First-principles data

We ran r²SCAN+D4 on monoclinic SSe2Te3Zn6 [Pm] and found that its mean clamped-ion dielectric constant is 7.083 and its n_∞ (orientational average) is 2.661.

When tetragonal AgHfNb [P4/nmm] is calculated with mBEEF, the D(E) averaged from about 0.2 eV below to about 0.2 eV above E_F is 0.784 states/eV per atom.

We ran r²SCAN+D3(BJ) on orthorhombic thallium(III) oxychloride [Pmmn] and found that its length of lattice vector a is 3.686 Å, its lattice parameter b is 4.208 Å, its c is 8.158 Å, its D_calc is 6.715 g/cm³, its nearest-neighbor distance averaged over all atoms is 2.346 Å and its average distance between Tl and its 6 nearest neighbours is 2.385 Å.

We ran MACE-MPA-0 (machine-learned potential) on cubic La6LuO2Sc [Fm-3m] ((001) biaxial strain, ε = +0.5%) and found that its average volume per atom is 27 Å3/atom.

When hexagonal BiFTe [P6_3mc] ((0001) biaxial strain, ε = +2%) is calculated with AM05, the strain energy E_s is 4.899 meV per atom and the average in-plane normal stress (+ tensile, − compressive) is 1.394 GPa.

When Ti3WZn2 [P4/mmm] is calculated with PBEsol+DMFT, the largest screened d-shell local moment in the paramagnetic phase is 0.324 Bohr magnetons, the largest instantaneous d-electron local moment is 1.771 Bohr magnetons and the mass enhancement m*/m is 1.171.

When rhombohedral Mg2Pb3 [R-3m] (sheared by +2.4% between the [0001] and [11-20] axes) is calculated with r2SCAN (remark: without LO-TO splitting), the highest Γ-point phonon frequency is 205 cm-1.

When cubic Ag2AuIn [F-43m] is calculated with PBEsol+D3 (remark: doubtful), the average Fermi velocity is 12.99 10⁵ m/s.

When orthorhombic Ag3Au2Ca [Imm2] is calculated with TPSS, the computed E_gap is 0.0 eV.

When CaZn2Sn [Fm-3m] is calculated with r²SCAN+rVV10, the average volume per atom is 21 Å3/atom.

When cubic As3BN4 [P-43m] is calculated with PBEsol, the lowest Γ-point phonon frequency excluding acoustic modes (imaginary reported as negative) is -207.4 cm-1.

We ran PBEsol0+SOC on SrCaSc2Sb2O2 [Pmm2] and found that its computed E_gap is 0.7 eV.

We ran r2SCAN on rhombohedral CaLa2O6Zr [R3] and found that its average volume per atom is 15 Å3/atom.

When 1T-chromium ditelluride [P-3m1] is calculated with rVV10, the total magnetic moment per atom is 0.8 Bohr magnetons per atom. When it is measured, the saturation moment per atom is 0.5667 μB.

When cubic AlIrLiTa [F-43m] is calculated with SCAN, the average volume per atom is 14 Å3/atom.

We ran r2SCAN on Pd3In [Pm-3m] (-1% uniaxial strain along [001]) and found that its D(E) averaged from about 0.2 eV below to about 0.2 eV above E_F is 0.727 states/eV per atom, its average Fermi velocity is 3.876 10⁵ m/s, its strain energy E_s is 0.193 meV per atom and its tension-positive uniaxial stress is -0.450 GPa.